Calculated properties

Ga2SeTe in R3m by MACE-MPA-0+D3(BJ) (machine-learned potential) (remark: without LO-TO splitting) => ω_max(Γ) 264 cm-1
CdZn3O4 in P3m1, on the lattice of MgZn3O4 by MACE-MPA-0 (machine-learned potential) (remark: without LO-TO splitting) => ω_max(Γ) 610 cm-1
Ge3Si5 in Amm2, -2.4% uniaxial strain along [010] by Tersoff (force field) (remark: without LO-TO splitting) => ω_max(Γ) 514 cm-1
PbSnO2 in P4mm, +2% uniaxial strain along [001], other dimensions held by PBE+D3 (remark: without LO-TO splitting) => ω_max(Γ) 428 cm-1
BInSb2 in P3m1 by DFT (PBEsol) (remark: without LO-TO splitting) => ω_max(Γ) 512 cm-1
HfSe4Ti in P21/m by MACE-MPA-0 (machine-learned potential) (remark: without LO-TO splitting) => ω_max(Γ) 211 cm-1
V3Cu3Sn2 in P-6m2 by MACE-MPA-0 (machine-learned potential) (remark: without LO-TO splitting) => ω_max(Γ) 220 cm-1
AgInLa6 in P-6m2 by MACE-MPA-0 (machine-learned potential) (remark: without LO-TO splitting) => ω_max(Γ) 130 cm-1
wurtzite BN, +3% biaxial strain in the (0001) plane by DFT-LDA (remark: without LO-TO splitting) => ω_max(Γ) 1099 cm-1; vs experiment: unstrained BN (hexagonal, P63/mmc): highest zone-centre phonon 1370 cm⁻¹ (Lorentz oscillator parameters from literature infrared data)
Cd5Zn2O7 in C2/m by SevenNet-l3i5 (machine-learned potential) (remark: without LO-TO splitting) => ω_max(Γ) 437 cm-1
GaS, freestanding sheet by CHGNet 0.3.0 (machine-learned potential) (remark: without LO-TO splitting) => ω_max(Γ) 262 cm-1
CGeSi2 in P-4m2, +1% biaxial strain in the (001) plane by GFN1-xTB (tight binding) (remark: without LO-TO splitting) => ω_max(Γ) 479 cm-1
InN2Sc in I41/amd by PET-MAD-S 1.6+D3(BJ) (machine-learned potential) (remark: without LO-TO splitting) => ω_max(Γ) 516 cm-1
FeMnNi2 in C2/m by MEAM (force field) (remark: not the ground state; without LO-TO splitting) => ω_max(Γ) 261 cm-1
MoSSe, freestanding sheet, +3% biaxial strain in its plane by DFT (PBEsol) (remark: without LO-TO splitting) => ω_max(Γ) 414 cm-1
CdS5Zn4 in I-4m2 by Stillinger-Weber (force field) (remark: without LO-TO splitting) => ω_max(Γ) 465 cm-1